Computed values

When MgTiIrIn (space group F-43m) is calculated with SCAN+rVV10, the electron effective mass is 1.98 m0.

We ran LDA on Cd2Zn4S3Se3 (space group P3m1) and found that its electron effective mass is 0.10 m0.

When ScVO4 (space group Cmcm, No. 63) is calculated with HSE06, the electron effective mass is 1.05 m0.

When Ca3MgAsSe2Cl (space group Immm, No. 71) is calculated with PBEsol, the electron effective mass is 0.23 m0.

We ran SOGGA11 on In4AlGaN6 (space group Pm) and found that its electron effective mass is 0.07 m0.

When K2Li2HfTe4 (space group C222) is calculated with r2SCAN, the electron effective mass is 1.03 m0.

We ran r²SCAN+SOC on Ba4SrN2S2 (space group C2/m, No. 12) and found that its electron effective mass is 0.36 m0.

When B2NP (space group P-4m2, No. 115) is calculated with LDA, the electron effective mass is 0.33 m0.

We ran HSE06 on ordered Mg0.25Zn0.25Cd0.5S0.5Se0.5 (space group Pm, No. 6) and found that its electron effective mass is 0.17 m0.

We ran AM05 on ordered Cs0.5Rb0.5Cd0.5Zn0.5F3 (space group F-43m, No. 216) and found that its electron effective mass is 0.42 m0.

When ordered MgSiP0.5As1.5 (space group C2, No. 5) is calculated with r²SCAN+rVV10, the electron effective mass is 0.34 m0.

When LiTaOsPb (space group F-43m, No. 216) is calculated with mBEEF, the electron effective mass is 0.45 m0.

When Ba2ZrPbO6 (space group I4/m, No. 87) is calculated with r²SCAN-L, the electron effective mass is 0.39 m0.

When Ag2CaSnSe4 (space group I-42m, No. 121) is calculated with HSE06, the electron effective mass is 0.19 m0.

When ZnCdAs2O7 (space group Cc) is calculated with r2SCAN, the electron effective mass is 0.31 m0.

We ran PBEsol on Na5BiF8 (space group C2/m, No. 12) (remark: doubtful: it relaxed to a cell whose proportions differ from the given one's by over 8%) and found that its electron effective mass is 1.20 m0.

When SnPb2ZnSeTe3 (space group Pm) is calculated with r2SCAN, the electron effective mass is 0.23 m0.

When CuPF6 (space group Fm-3m, No. 225) is calculated with PBEsol, the electron effective mass is 0.55 m0.

We ran vdW-DF2 on RaSr2Se3 (space group P-3m1) and found that its electron effective mass is 0.44 m0.

We ran r2SCAN on SrMnF6 (space group R-3m, No. 166) (remark: doubtful) and found that its electron effective mass is 2.24 m0.

When ZnSiN2 (space group I-42d, No. 122) is calculated with r2SCAN, the electron effective mass is 0.35 m0.

We ran PBEsol+D3(BJ) on ordered Ga0.5Al0.5As0.75Sb0.25 (space group Cmm2, No. 35) and found that its electron effective mass is 0.05 m0.

When CuAu-type CuInS2 is calculated with r2SCAN, the electron effective mass is 0.08 m0. Experimentally, CuInS2 (I-42d) has an electron mass of 0.16 m_e.

When ordered Sr0.5Ca0.5O (space group R-3m, No. 166) is calculated with PBEsol, the electron effective mass is 0.52 m0.